Computed values

HSE03 predicts that rock-salt chromium nitride [Fm3̄m] (remark: not the ground state) has a magnetic moment per atom of 1.48 μB/atom.
rev-vdW-DF2 gives Pb₂K₂PSb [P3m1] an elastic-constant Debye temperature T_D of 157.7 K.
LDA predicts that Ti₂LaKO₆ [P4/mmm] (+3% uniaxial strain along [100]) has a c lattice constant of 7.687 Å, a crystallographic density D_x of 5.256 g/cc, an average nearest-neighbor distance ⟨d_NN⟩ of 2.080 Å, a shortest center-to-vertex distance in the K coordination polyhedron of 2.757 Å, a longest K–neighbour distance in the first coordination sphere of 2.876 Å and a mean lateral strain ε_lat of -0.650 %.
PBEsol gives CuGaSeTe [P3m1] a volume of 24.1 Å^3/atom.
LDA predicts that Al₃GaPSb₂As [Pm] (remark: doubtful: it includes the strain energy of another functional's geometry) has a formation energy from the elements of -0.27 eV per atom.
r2SCAN predicts that NbTaTiC₃ [Pm] has a calculated VBM–CBM gap of 0.00 eV.
r2SCAN predicts that Ta₆CN₂ [P3̄1m] (P-31m order with 33% unlike pairs) has a volume of 13.5 Å^3/atom.
r2SCAN predicts that low cristobalite (silica) has a CBM effective mass of 0.54 m_0. In experiments on SiO2 (amorphous), the electron mass is 0.5 m_e (film, tunnelling effective mass, thermally grown thin oxide, Fowler-Nordheim tunnelling).
r2SCAN gives ZnO (zinc oxide) [P4₂/mnm] a G_VRH of 34.35 GPa, a modulus of elasticity (Hill average) of 95.15 GPa, a stiffness matrix element C11 of 156.9 GPa, a stiffness matrix element C12 of 109.9 GPa and a stiffness matrix element C13 of 127.0 GPa. Experiment gives ZnO (P63mc) a Young's modulus of 125 GPa (polycrystal, 298 K). Experiment gives ZnO (zincite, P63mc) a shear modulus of 44.2 GPa (polycrystal, 298 K, 99% dense, ultrasonic interferometry).
PBEsol gives an isolated sheet of ZrHfSe₂Te₂ a lattice constant a of 3.799 Å, a lattice parameter b of 6.593 Å, an average nearest-neighbor distance ⟨d_NN⟩ of 2.720 Å, a thickness excluding van der Waals radii of 3.370 Å, a shortest center-to-vertex distance in the Te coordination polyhedron of 2.880 Å and a longest Te–neighbour distance in the first coordination sphere of 2.898 Å.
PBEsol gives Bi₄PO₄I [C2/m] a formation energy from the elements of -0.89 eV per atom.
LDA predicts that ordered Na₀.₂₅Li₀.₇₅H [Pmmm] has a CBM effective mass of 0.35 m_0.
LDA predicts that wurtzite gallium nitride has a volume of 11.2 Å^3/atom. Experiment gives it a volume of 11.52 Å³/atom (diffraction).
PBEsol+D3(BJ)+SOC gives cubic Laves phase lanthanum dialuminide (at 4.5 GPa) a density of states within about 0.2 eV of the Fermi energy of 0.596 states/eV per atom.
PBE gives PbSn₄Ge₃ [P3m1] a crystallographic density D_x of 5.800 g/cc, an average nearest-neighbor distance ⟨d_NN⟩ of 2.714 Å, a lattice constant a of 4.471 Å, a c lattice constant of 14.88 Å and an average distance from the Pb site to its 4 nearest neighbors of 2.846 Å.
PBEsol gives an isolated sheet of Re₂WS₃Se₃ (remark: doubtful) an E_vac − E_CBM of 4.25 eV.
PBEsol0 predicts that ScSbO₄ [I4̄] has a calculated lowest direct bandgap of 6.247 eV.
PBEsol gives orthorhombic lanthanum scandate (+1.5% uniaxial strain along [100]) (remark: without LO-TO splitting) a top zone-centre optical mode of 652 cm⁻¹.
Tersoff (force field) predicts that ordered Ge₀.₇₅Si₀.₂₅ [P3m1] (+1.2% biaxial strain in the (0001) plane) has a volume of 22.4 Å^3/atom.
rVV10 gives AsSb₃ [Cm] (+0.5% biaxial strain in the (100) plane) a calculated VBM–CBM gap of 0.00 eV.
LAK gives WRuCN [P6̄m2] a calculated VBM–CBM gap of 0.00 eV.
PBE+U predicts that Nb₂NiPb₂O₈ [P2₁/m] has a formation energy from the elements of -2.25 eV per atom.
PBE predicts that an isolated sheet of BiSnSbS₄ (remark: doubtful) has an IP of 5.87 eV.
PET-OMAD-S (machine-learned potential) gives ordered Mg₀.₅Hg₀.₅S [R3m] (-3.6% biaxial strain in the (0001) plane) a total energy per atom referenced to zero strain of 18.26 meV per atom and a mean biaxial stress (tension positive) of -3.400 GPa.
PBE+D3 predicts that Cs2LuAgI6 [Fm-3m] has a calculated VBM–CBM gap of 2.18 eV.
PBE gives ordered PdGe₀.₅Si₀.₅ [P2₁/m] a volume of 16.0 Å^3/atom.
SevenNet-0 (machine-learned potential) gives InP3O9 [Cc] (+0.8% biaxial strain in the (001) plane) a total energy per atom referenced to zero strain of 0.592 meV per atom and a mean biaxial stress (tension positive) of 0.849 GPa.
r2SCAN predicts that Cd4Se3Te [P3m1] (-1.5% uniaxial strain along [0001]) has a calculated VBM–CBM gap of 0.63 eV.
PBE gives NiCoSi₂Sb₂ [R3m] a formation energy from the elements of -0.05 eV per atom.
PBE predicts that LiSbTi₂S₆ [R3] (+1.5% uniaxial strain along [0001]) has a total energy per atom referenced to zero strain of 0.708 meV per atom and a longitudinal stress in uniaxial tension (+) or compression (−) of 0.746 GPa.
PBEsol gives InGaSbBi [R3m] a lattice constant a of 4.587 Å, a c lattice constant of 87.81 Å, a crystallographic density D_x of 6.418 g/cc and an average nearest-neighbor distance ⟨d_NN⟩ of 2.759 Å.
Tersoff (force field) predicts that Ge3Si5 [Cmm2] (-0.8% uniaxial strain along [010]) (remark: without LO-TO splitting) has a top zone-centre optical mode of 516 cm⁻¹.